[MACE-MPA-0 (machine-learned potential)] Hg1 Pb4 S5 [I4, no. 79]: formation enthalpy = -0.42 eV atom⁻¹
[LDA] ordered Rb0.5K0.5O [C2/c, no. 15], uniaxial strain ∥ [001]: +2.25%: calculated lowest direct bandgap = 1.998 eV
[GGA-PBEsol] Ge5 S2 Sn1 Te4 [Cm, no. 8] (remark: without LO-TO splitting): top zone-centre optical mode = 202 1/cm
[optPBE-vdW] In2 S5 Sn1 [P1, no. 1]: volume per atom = 29.9 A^3/atom
[GGA-PBEsol] Al2 Pd1 [Fm-3m, no. 225] (remark: without LO-TO splitting): top zone-centre optical mode = 284 1/cm
[GGA-PBEsol] Al4 N3 P1 [P-43m, no. 215]: H_V (empirical estimate) = 12.44 GPa, polycrystalline longitudinal sound velocity = 9.436 km s⁻¹, aggregate shear-wave velocity V_S = 5.263 km s⁻¹, θ_D from elastic constants = 749.2 K
[r²SCAN] Pd1 Sb1 Sr1 [Cmcm, no. 63]: volume per atom = 27.5 A^3/atom
[GGA-PBEsol] ordered HgSe0.2Te0.8 [Imm2, no. 44]: volume per atom = 33.3 A^3/atom
[PBEsol+DMFT] Co3 In1 Mg2 [Cmmm, no. 65], constrained to the Mg2Rh3In lattice: calculated band gap = 0.00 eV
[PBEsol+D3] CrVO4-type indium phosphate (remark: doubtful: it relaxed to a cell whose proportions differ from the given one's by over 8%): formation enthalpy = -2.09 eV atom⁻¹
[GGA-PBEsol] ordered In0.25Ga0.75Sb [R3m, no. 160]: volume per atom = 30.1 A^3/atom
[GW (G0W0 from r²SCAN)] ordered Sc0.5Al0.5N [P3m1, no. 156], -2.25% uniaxial deformation along [11-20], cell otherwise fixed: calculated lowest direct bandgap = 4.658 eV
[SevenNet-0 (machine-learned potential)] Ga2 Ge1 Mg1 N4 [Pm, no. 6]: bulk modulus K = 161 GPa
[HSE] S1 Se1 Sn3 Te1 [Cm, no. 8]: calculated band gap = 0.31 eV
[GW (G0W0 from HSE06)] ordered In0.25Ga0.75P0.75As0.25 [R3m, no. 160], (0001)-plane biaxial strain: -0.5%: calculated band gap = 1.46 eV
[LDA] ordered VSeBr0.25Cl0.75 [Cm, no. 8]: magnetic moment = 0.67 μ_B/atom
[HSE] In1 Sb1 Sc2 [R-3m, no. 166]: electronic density of states near the Fermi level (within about 0.2 eV) = 0.347 states/eV per atom, average Fermi velocity = 6.336 10⁵ m/s, polycrystalline shear modulus in the Voigt-Reuss-Hill approximation = 28.95 GPa, isotropic Young's modulus in the Voigt–Reuss–Hill (VRH) scheme = 74.95 GPa, second-order elastic constant C11 = 92.25 GPa, second-order elastic constant C12 = 36.48 GPa
[mBEEF] ZnO [F-43m], -2.4% uniaxial strain along [110]: strain energy per atom = 0.802 meV atom⁻¹, stress along the uniaxial loading direction (positive for tension) = -3.394 GPa
[r²SCAN0] LuZnPO [R-3m], -1.6% uniaxial strain along [1-100]: calculated band gap = 2.47 eV
[GGA-PBEsol] ordered In0.2Ga0.4Al0.4As [I-4m2, no. 119]: m_e* = 0.05 m_0
[HSE06+D3(BJ)] Bi2 O4 Sr1 [R-3m, no. 166]: wavenumber of the lowest-lying optical phonon at the Brillouin zone centre (negative if imaginary) = 42.83 1/cm
[PET-MAD-S 1.6 (machine-learned potential)] Cs2AlF5 [P4/mmm] (remark: without LO-TO splitting): top zone-centre optical mode = 617 1/cm
[HSE] NiAs-type barium oxide, +2.4% uniaxial deformation along [1-100], cell otherwise fixed (remark: without LO-TO splitting): top zone-centre optical mode = 427 1/cm; vs experiment: unstrained BaO (Fm-3m): highest zone-centre phonon = 146 cm⁻¹ (infrared TO mode)
[GGA-PBEsol] barium molybdate (BaMoO4) [P21/m, no. 11]: static relative permittivity = 10.5; vs experiment: BaMoO4 (I41/a): static permittivity = 8.6 (polycrystal, microwave dielectric measurement)
[GGA-PBEsol] K2AgIrCl6 [P-3m1], +1% uniaxial strain along [1-100], other dimensions held: calculated band gap = 1.76 eV
[SevenNet-0 (machine-learned potential)] Ta2 V3 W1 [R-3m, no. 166]: bulk modulus K = 234 GPa
[GGA-PBEsol] Ca4N2HI [R-3m]: m_e* = 0.70 m_0
[MACE-MPA-0 (machine-learned potential)] As1 In1 Se1 Zn1 [R3m, no. 160]: formation enthalpy = -0.46 eV atom⁻¹
[r²SCAN] Cu1 Ir1 Sc2 [Fm-3m, no. 225]: electronic density of states near the Fermi level (within about 0.2 eV) = 0.548 states/eV per atom, average Fermi velocity = 5.178 10⁵ m/s, polycrystalline shear modulus in the Voigt-Reuss-Hill approximation = 49.52 GPa, isotropic Young's modulus in the Voigt–Reuss–Hill (VRH) scheme = 132.4 GPa, second-order elastic constant C11 = 181.8 GPa, second-order elastic constant C12 = 112.5 GPa
[r²SCAN] Lu2PdAg [P4/mmm] (remark: doubtful): electronic density of states near the Fermi level (within about 0.2 eV) = 0.534 states/eV per atom, average Fermi velocity = 7.042 10⁵ m/s
[BLYP] Al1 Hf2 Rh6 Sc3 [Immm, no. 71] (remark: doubtful: it includes the strain energy of another functional's geometry): formation enthalpy = -1.00 eV atom⁻¹
[LAK] Ag1 Ga2 Ni2 [P-3m1, no. 164]: electronic density of states near the Fermi level (within about 0.2 eV) = 0.442 states/eV per atom